First-principles data

crystal, space group, case, method, remark, volume [Å³ per atom], experimental value
SnSTe, R-3m, -, r²SCAN+D3(BJ), -, 27.4, -
TaRbF₃, Pm-3m, -, PET-OMat-S (machine-learned potential), -, 17.4, -
AuCsC₂, P4₂/mmc, -, r²SCAN-L, -, 29.5, -
Ag2Al, Cmc21, -, MACE-MPA-0 (machine-learned potential), -, 17.4, -
PdCu, P3m1, -, vdW-DF3-opt2, -, 13.4, PdCu (Pm-3m): volume 13.34 Å³/atom (diffraction)
PbF2, Fm-3m, -, rMS-RPBEl, -, 18.2, volume 17.46 Å³/atom (diffraction)
WP2, C2/m, +3% uniaxial strain along [100], HSEsol, -, 14.5, unstrained WP2 (C2/m): volume 14.60 Å³/atom (diffraction)
MgHg3RhNi, C2/m, -, optB88-vdW, -, 21.0, -
monoclinic HfO₂, P2₁/c, external pressure of 6 GPa, PBEsol, -, 10.9, HfO2 (P21/c) at ambient pressure: volume 11.53 Å³/atom (diffraction)
C15 NbCo2, Fd-3m, +2% biaxial strain in the (001) plane, OFR2, -, 12.5, unstrained NbCo2 (Fd-3m): volume 12.95 Å³/atom (diffraction)
Ga₇InSe₆S₂, P3m1, uniaxial [11-20] strain of +1%, MACE-MPA-0+D3(BJ) (machine-learned potential), -, 24.7, -
Heusler AlFe₂V, -, -, PET-OMat-S (machine-learned potential), -, 11.6, -
BrCl, Cmcm, "(100) biaxial strain, ε = +0.5%", r²SCAN+D3(BJ), doubtful: it relaxed to a cell whose proportions differ from the given one's by over 8%, 29.1, -
TiSnPtS6, R3, -, r²SCAN+D3(BJ), -, 20.8, -
Mg5ZnS2Te4, P3m1, +2.4% biaxial strain in the (0001) plane, AM05, -, 30.4, -
stannite Cu2CdSnSe4, I-42m, -3.6% biaxial strain in the (100) plane, HSE06, -, 24.1, unstrained Cu2CdSnSe4 (I-42m): volume 24.26 Å³/atom (diffraction)
Al₂CdS₄, P-42m, -, HSE06, -, 22.7, Al2CdS4 (I-4): volume 22.82 Å³/atom (diffraction)
AlSiCN, P3m1, -, vdW-DF3-opt1, -, 10.5, -
LaIn2, Fd-3m, -, AM05, -, 26.3, -
In₂CdSiN₄, I-42m, external pressure of 10 GPa, PBEsol, -, 12.8, -
Ag₂Au₇Cu, C2, -, r2SCAN, -, 16.9, -
Ca2Ni2Ga, C2/m, -, PBEsol, -, 18.7, -
YKSTe, R3m, -, HSE06, -, 30.4, -
Sr4OSe3, Pmmm, -, r2SCAN, -, 27.6, -